pyrochlore Y2Ir2O7: theory against experiment

Band gap. Calculations give 0.00 eV with r2SCAN meta-GGA, 0.00 eV with AM05, 0.00 eV with r2SCAN+rVV10, 0.00 eV with r2SCAN-L, 0.00 eV with HSE06 hybrid DFT and 0.00 eV with DFT (PBEsol). Experiment gives 0.4 eV (optical conductivity at low temperature).

Curie-Weiss temperature. Calculations give 222 K with r2SCAN meta-GGA. Experiment gives -138 K (pyrochlore) and -386 K (pyrochlore, polycrystal, modified Curie-Weiss fit).

Lattice constant a. Calculations give 10.11 Å with DFT (PBEsol) and 10.16 Å with r2SCAN meta-GGA. In the lab it is 10.17 Å (295 K, powder X-ray diffraction), 10.245 Å (pyrochlore, polycrystal, 298 K, powder XRD Rietveld), 10.2 Å (pyrochlore, ceramic, XRD Rietveld refinement) and 10.176 Å (polycrystal, 295 K).

Highest zone-center phonon (calculated without LO-TO splitting). Calculations give 677 cm⁻¹ with r2SCAN meta-GGA. Experiment gives 700 cm⁻¹ (polycrystal, 295 K, Raman scattering).